DFT results

Formula, Symmetry, Case, measured, Functional, Result
As2Ga2InP, Imm2, -, -, PBEsol, cell length a 4.037 Å; cell parameter along the b axis 4.053 Å; c 17.26 Å; volumetric mass density 5.117 g/cm3; average nearest-neighbor distance ⟨dNN⟩ 2.448 Å; shortest nearest-neighbor distance 2.395 Å
MoSi4Ti2W, Pmm2, -, -, r2SCAN, cell length a 3.116 Å; cell parameter along the b axis 7.851 Å; c 4.785 Å
Si2CGe, Cm, -, -, LDA, cell length a 11.51 Å; cell parameter along the b axis 3.385 Å; c 9.880 Å; cell angle beta (conventional cell) 115.1 °
LaSb2, Cmce, -, "a = 6.335, b = 6.213, c = 18.55 Å (300 K, synchrotron powder X-ray diffraction, on the paper's own axes)", PBE, cell length a 6.404 Å; cell parameter along the b axis 6.272 Å; c 18.55 Å
MnV, Pm-3m, "Ag substituting for V, 1 in 16", -, PBEsol, cell length a 2.847 Å; average bond length at the dopant site (8 nearest neighbors) 2.571 Å; ΔV/V (per-atom volumes) 1.173 %
HfO6Sr2Ti, I4/m, "Nb atom occupying a Hf lattice site, 1 in 4", -, PBEsol, cell length a 5.591 Å; c 8.031 Å; average bond length at the dopant site (6 nearest neighbors) 1.998 Å; ΔV/V (per-atom volumes) -0.521 %
orthorhombic PtSi, Pnma, "Co atom occupying a Pt lattice site, 1 in 16", -, PBE, cell length a 5.611 Å; cell parameter along the b axis 3.608 Å; c 5.984 Å; average bond length at the dopant site (10 nearest neighbors) 2.599 Å; ΔV/V (per-atom volumes) -1.471 %
W2V2S7Se, Pm, "Sb substituting for V (next to 6 S), 1 in 4", -, PBE+D3(BJ), cell length a 5.638 Å; cell parameter along the b axis 3.231 Å; c 11.90 Å; average bond length at the dopant site (6 nearest neighbors) 2.555 Å; ΔV/V (per-atom volumes) 4.778 %
Al2Cu, P-3m1, "Co atom occupying a Cu lattice site, 1 in 9", -, r2SCAN, cell length a 2.813 Å; c 6.171 Å; average bond length at the dopant site (12 nearest neighbors) 2.653 Å; ΔV/V (per-atom volumes) -1.217 %
GeO6Si2, C2, "N atom occupying an O lattice site (site 1 of 3), 16.7% N", -, PBE, cell length a 8.850 Å; cell parameter along the b axis 5.071 Å; c 5.604 Å; average bond length at the dopant site (2 nearest neighbors) 1.780 Å; ΔV/V (per-atom volumes) 2.370 %
Si3CGe2, P3m1, "Sb substituting for Si (next to 1 C), 1 in 12", -, PBEsol, cell length a 3.683 Å; c 9.122 Å; average distance from the dopant site to its nearest neighbor 2.182 Å; ΔV/V (per-atom volumes) 3.314 %
CdF6Pt, R-3, "Bi atom occupying a Pt lattice site, 1 in 4", -, PBE, cell length a 5.382 Å; c 14.94 Å; average bond length at the dopant site (6 nearest neighbors) 2.165 Å; ΔV/V (per-atom volumes) 4.910 %
InN3Sc2, Immm, -, -, PBEsol, cell length a 3.220 Å; cell parameter along the b axis 4.539 Å; c 9.579 Å; volumetric mass density 5.853 g/cm3; average nearest-neighbor distance ⟨dNN⟩ 2.225 Å; shortest nearest-neighbor distance 2.203 Å
Mo3N4Ta, P-6m2, "C atom occupying a N lattice site (next to 3 Mo and 3 Ta), 25% C", -, PBEsol, cell length a 2.875 Å; c 11.38 Å; average bond length at the dopant site (6 nearest neighbors) 2.190 Å; ΔV/V (per-atom volumes) 1.411 %
AlAs2Ga, I-4m2, "Si atom occupying an Al lattice site, 1 in 8", -, PBE, cell length a 8.165 Å; c 11.46 Å; average bond length at the dopant site (4 nearest neighbors) 2.444 Å; ΔV/V (per-atom volumes) 0.350 %
Pb3SeTe2, I4/mmm, -, -, PBEsol, cell length a 4.476 Å; c 18.94 Å; volumetric mass density 8.364 g/cm3; average nearest-neighbor distance ⟨dNN⟩ 3.103 Å; shortest nearest-neighbor distance 3.038 Å